| formula | space group | system | observed | theory | remark | result |
|---|---|---|---|---|---|---|
| Zr3GaC(1 5 0) surface | Cmcm | - | - | r2SCAN meta-GGA | - | WF 3.5 eV |
| Cs2NaTmCl6 | Fm-3m | - | - | r2SCAN meta-GGA | 4f moments left out | net magnetization 0.0 Bohr magnetons per atom |
| Ba2LuCuO4 | P4/mmm | - | - | r2SCAN meta-GGA | - | cell volume per atom 19 Å^3/atom |
| beta-Nb2N | - | - | - | r²SCAN+rVV10 | - | K_0 276 GPa |
| SrAl4O7 | C2/c | - | - | r2SCAN meta-GGA | - | optical dielectric constant calculated with r2SCAN 2.65 |
| K2TiSi3O9 | R3 | - | volume = 14.32 Å³/atom (diffraction) | r2SCAN meta-GGA | - | cell volume per atom 14 Å^3/atom |
| Lu3TaO7 | C2221 | gap: HSE06, wavelength: 1460, pitch: 656, height: 1168 | - | r²SCAN with the gap of HSE06, with independent particles | - | n_film(1460 nm) 2.02; k (film, λ = 1460 nm) 0.00 |
| Pt8In2As | P4/mmm | - | - | r2SCAN meta-GGA | - | formation energy -0.4 eV atom⁻¹ |
| Hf4WN4 | I4/m | - | - | r2SCAN meta-GGA | - | shear modulus of elasticity 162 GPa; modulus of elasticity 404 GPa |
| PbLa2O2 | I4/mmm | - | - | r²SCAN+rVV10 | - | net magnetization 0.0 Bohr magnetons per atom |
| hexagonal WSi2 | P6222 | - | - | DFT (PBEsol) | - | net magnetization 0.0 Bohr magnetons per atom |
| CuV2O6 | P-1 | - | - | Meep, on r²SCAN+U with the gap of HSE06 | - | wire-grid PER at 193 nm 38.5 dB; WGP transmission T (λ = 193 nm) 25 % |